Calculated properties

CaBi2O6 (space group P-31m) was studied in WC (remark: doubtful), where its hole eff. mass (directional harmonic avg.) equals 3.405 mₑ.
Bi2Cu4AgNi5 (space group #8) was studied in optB88-vdW, where its density of states within about 0.4 eV of the Fermi energy equals 0.597 states/eV per atom.
Within B1WC, CaBa4Te5 (space group #166) is found to have a calculated direct gap Eg,dir of 2.880 eV.
Within HISS, nickelic oxide (space group #206) is found to have a cell volume per atom of 9 Å³/atom.
Within rVV10, C2H4O2SSe (space group #7) (3 GPa) is found to have a calculated direct gap Eg,dir of 2.834 eV.
BiInCs2I6 (space group #148) was studied in r2SCAN meta-GGA, where its cell volume per atom equals 50 Å³/atom.
Ti2FeNi9 (space group P4/mmm) was studied in DFT (PBEsol), where its bulk modulus B equals 218 GPa.
Ga4AlBAs6 (space group P3m1) was studied in SevenNet-0 (machine-learned potential), where its cell volume per atom equals 22 Å³/atom.
Within GW (G0W0@r2SCAN), SnRb2Cl4I2 (space group #139) is found to have an optical absorption threshold at 10 per micron of 4.834 eV, a reflectance (589 nm) of 7.640 %, an index of refraction at 589 nm of 1.764, an Im(ñ) at 589 nm of 0.000, an index of refraction at 193 nm of 1.924 and an Im(ñ) at 193 nm of 0.055.
Within PET-OMAD-S (machine-learned potential), AgBi2S3Cl (space group P21/m) is found to have a cell volume per atom of 23 Å³/atom. In the lab, it shows a volume of 23.39 Å³/atom (diffraction).
Ru3Ta (space group #139) was studied in r2SCAN meta-GGA, where its ΘD (elastic) equals 431.2 K.
InAl3PAs3 (space group Pmm2) was studied in PBEsol+D3(BJ), where its calculated E_gap equals 1.1 eV.
Al2Fe3Mn (space group #65) was studied in PET-OMat-S (machine-learned potential), where its cell volume per atom equals 12 Å³/atom.
Within DFT (PBEsol), AgNi5Se (space group #123) (in the Pd5AgSe lattice) is found to have a density of states within about 0.2 eV of the Fermi energy of 1.649 states/eV per atom.
Sn2CuMgSb4 (space group #82) was studied in HSE06 hybrid DFT, where its density of states within about 0.4 eV of the Fermi energy equals 0.293 states/eV per atom.
AsTlF6 (space group #148) was studied in ωB97X, where its calculated direct gap Eg,dir equals 7.510 eV.
Within AM05, AlScYN3 (space group #44) (remark: doubtful: it includes the strain energy of another functional's geometry) is found to have a formation energy of -1.7 eV atom⁻¹.
Within r2SCAN meta-GGA, Fe2MoB4 (space group #71) (-2% isotropic strain within the (001) plane) is found to have a total magnetic moment per atom of 0.3 μB per atom.
Within mBJ, KRbH2I4 (space group #97) (I422 atomic arrangement with 100% mixed pairs) is found to have a calculated E_gap of 4.4 eV.
Within r2SCAN meta-GGA, CuCaO2 (space group #11) (4 GPa) is found to have an a of 3.424 Å, a b-axis lattice constant of 4.371 Å, a c-axis length of 6.632 Å, a density of 4.735 g cm⁻³, an avg. NN distance rNN of 1.947 Å and a min. Cu–1NN distance of 1.844 Å.
Within PET-OMat-S (machine-learned potential), Ir4Mg2SrSi4 (space group #121) (5 GPa) is found to have a cell volume per atom of 18 Å³/atom.
CrTa3Zr2 (space group #166) (ε_[1-100] = -1.2%, uniaxial) was studied in rVV10, where its density of states within about 0.2 eV of the Fermi energy equals 1.534 states/eV per atom.
Within r2SCAN0, HfSc2BaO6 (space group #123) (in the BaAl2HfO6 lattice) is found to have a calculated E_gap of 3.8 eV.
Within HSE06 hybrid DFT, V2CSb (space group #194) is found to have a calculated E_gap of 0.0 eV.
AuTlThSe3 (space group #63) was studied in BEEF-vdW, where its hole eff. mass (directional harmonic avg.) equals 1.216 mₑ and its median photon energy of the optical transitions equals 3.973 eV.
Within r2SCAN meta-GGA, MgAg2Zn6 (space group C2/m) is found to have a density of states within about 0.2 eV of the Fermi energy of 0.235 states/eV per atom.
Sr2ZrTaO6 (space group Fm-3m) (-1.5% uniaxial strain along [110]) was studied in WC, where its density of states within about 0.2 eV of the Fermi energy equals 0.192 states/eV per atom.
trirutile lithium hexafluorotitanate (+1.6% isotropic strain within the (100) plane) was studied in DFT (PBEsol), where its cell volume per atom equals 11 Å³/atom. Experimentally, unstrained Li2TiF6 (P42/mnm) has a volume of 10.64 Å³/atom (diffraction).
V2PtGe4 (space group #166) was studied in MACE-MPA-0 (machine-learned potential), where its bulk modulus B equals 121 GPa.
barium zinc oxide (space group #152) (ε_[0001] = -1%, uniaxial) was studied in GLLB-SC, where its calculated E_gap equals 4.8 eV.
A sheet of H2CoO2 (spins up-up-down) was studied in DFT (PBEsol), where its work function φ equals 1.8 eV.
In8CoLa2 (space group #123) was studied in r2SCAN meta-GGA, where its cell volume per atom equals 25 Å³/atom.